{"formula": "intermetallic Pd₂In₃", "sg": "P3̄m1, trigonal", "case": "Re-on-Pd substitution, substituted fraction x = 1/12", "xc": "LDA", "remark": "doubtful", "DOS within ~0.4 eV of EF [states/eV per atom]": 0.359}
{"formula": "NaSbSeS", "sg": "P2/m, monoclinic", "xc": "r²SCAN", "electron band mass [m_0]": 0.23}
{"formula": "Hf₃Zr₃Zn₂O₂ (hafnium zirconium zinc oxide)", "sg": "Cm, monoclinic", "xc": "MACE-MPA-0 (machine-learned potential)", "arithmetic mean of the Voigt and Reuss shear moduli [GPa]": 65.21, "Young's modulus (Voigt–Reuss–Hill average) [GPa]": 171.8, "ω_max(Γ) of the simulation cell [cm-1]": 368.8, "mixing energy relative to Zr₃ZnO and Hf₃ZnO in the Cmcm structure [meV/atom]": -7.313, "Voigt-Reuss-Hill Poisson ratio ν_VRH": 0.317, "aggregate compressional wave velocity VP [km/s]": 5.022}
{"formula": "ordered Zr₂Al₀.₅In₀.₅", "sg": "Amm2, orthorhombic", "xc": "r2SCAN+SOC", "remark": "doubtful: it includes the strain energy of another functional's geometry", "mixing energy relative to Zr₂In and Zr₂Al in the P63/mmc structure [meV/atom]": 9.535}
{"formula": "ordered Mg₀.₂₅Hg₀.₇₅Te", "sg": "R3m, rhombohedral", "case": "(112̄0) facet, thickness t = 4.6 Å", "xc": "r²SCAN", "nearest-neighbor distance averaged over all atoms [Å]": 2.748, "vertical distance between the film's topmost and bottommost nuclei [Å]": 2.849, "minimum distance between any two atoms [Å]": 2.722}
{"formula": "Sr5BiAs2", "sg": "I4/mcm", "case": "neutral Sr vacancy (3-fold site), 32-atom cell, from the pure elements", "xc": "SevenNet-l3i5 (machine-learned potential)", "formation energy E_f [eV]": 1.51}
{"formula": "Sc₆Bi₃SbTe₂", "sg": "C2, monoclinic", "xc": "r²SCAN", "avg. distance from Sb to its 6 NNs [Å]": 2.928, "avg. distance from Bi to its 6 NNs [Å]": 2.980}
{"formula": "V2Sn3S10", "sg": "C2/m", "xc": "LDA", "DOS within ~0.4 eV of EF [states/eV per atom]": 0.433, "spin polarization near the Fermi level [%]": 34.44, "largest atomic spin magnetic moment [μ_B]": 0.804}
{"formula": "BiAs₃S₆", "sg": "P2₁/m, monoclinic", "case": "Sb-on-S substitution (site 1 of 6), substituted fraction x = 1/24", "xc": "rVV10", "calculated largest gap near EF [eV]": 0.453, "calculated HOMO-LUMO energy gap ΔEHL [eV]": 0.000}
{"formula": "FeCoPtNi", "sg": "I-4m2", "case": "(100) surface, 7.3 Å film", "xc": "HISS", "remark": "doubtful: it includes the strain energy of another functional's geometry", "γ_surf [J/m^2]": 1.37}
{"formula": "LaFeSi₂ (lanthanum iron silicide)", "sg": "P2₁/m, monoclinic", "case": "neutral Fe antisite on the Si site (3-fold site), 32 atoms/cell", "xc": "r²SCAN", "remark": "doubtful", "mean radial displacement of the defect's first coordination shell (positive outward) [Å]": -0.051, "maximum change in position of a host atom [Å]": 0.107}
{"formula": "intermetallic Nb₅Sn", "sg": "C2/m, monoclinic", "case": "Sb-on-Sn substitution, substituted fraction x = 1/4", "xc": "r²SCAN", "DOS within ~0.4 eV of EF [states/eV per atom]": 0.802}
{"formula": "vacancy-ordered double perovskite Cs₂ZrCl₆", "case": "neutral Zr interstitial, 36 atoms/cell", "xc": "LAK", "remark": "doubtful: the moment doesn't fit the electron count, so bands are partly filled on this k-mesh", "cell spin magnetic moment [μ_B]": 2.502, "largest atomic spin magnetic moment [μ_B]": 1.381}
{"formula": "intermetallic FeIr₂", "sg": "P3̄m1, trigonal", "case": "Ru-on-Fe substitution, substituted fraction x = 1/9", "xc": "GGA-PBEsol", "DOS within ~0.4 eV of EF [states/eV per atom]": 1.064, "spin polarization near the Fermi level [%]": -0.06, "cell spin magnetic moment [μ_B]": 17.09, "largest atomic spin magnetic moment [μ_B]": 2.390}
{"formula": "SrSnO₃ (strontium tin oxide)", "sg": "Imma, orthorhombic", "case": "Ba-on-Sr substitution, 25% Ba-doped", "xc": "SG4", "absorption edge at α = 10 μm⁻¹ [eV]": 3.180, "R(589 nm) [%]": 16.21, "optical constant n at 589 nm": 2.346, "k (589 nm)": 0.054, "optical constant n at 193 nm": 2.472, "k (193 nm)": 0.813}
{"formula": "Sc2BiSbTe6", "sg": "Cm", "case": "neutral Sc interstitial, 30-atom cell", "xc": "HSE06+D3(BJ)", "calculated HOMO-LUMO energy gap ΔEHL [eV]": 0.000}
{"formula": "Sb₂Se₃", "sg": "C2/m, monoclinic", "experiment": "Sb2Se3 (Pnma): bulk modulus 30 GPa (powder, pressure-volume equation of state)", "xc": "BEEF-vdW", "bulk elastic modulus [GPa]": 17}
{"formula": "Ga3AlP3As", "sg": "Pmm2", "case": "neutral Al vacancy (next to 2 As and 2 P), 32-atom cell, from the pure elements", "xc": "SevenNet-l3i5 (machine-learned potential)", "formation energy E_f [eV]": 3.32}
{"formula": "Co2PtNi2", "case": "(001) film, about 8 Å thick ({110} on the underlying tetragonal axes), with Mn for the outermost Co", "xc": "HISS", "net spin moment [μB per atom]": 1.79}
{"formula": "CsMnBiCl6", "sg": "P312", "case": "(11-20) surface, 3.4 Å film", "xc": "AM05", "net spin moment [μB per atom]": 0.56}
{"formula": "Be2CuGaS4", "sg": "I-42m", "xc": "LDA", "hole conductivity effective mass (directional harmonic mean) [m_0]": 0.559}
{"formula": "intermetallic Ti₄TaRu₅", "sg": "P4/mmm, tetragonal", "xc": "GAM", "remark": "doubtful: it includes the strain energy of another functional's geometry", "E_form [eV/atom]": -0.63}
{"formula": "intermetallic Ba₂Zn₃TlSn₄", "sg": "P4̄m2, tetragonal", "xc": "r2SCAN+SOC", "volume per atom [Å³ per atom]": 27.2}
{"formula": "LaYInGa", "sg": "F-43m", "xc": "GGA-PBEsol", "volume per atom [Å³ per atom]": 25.7}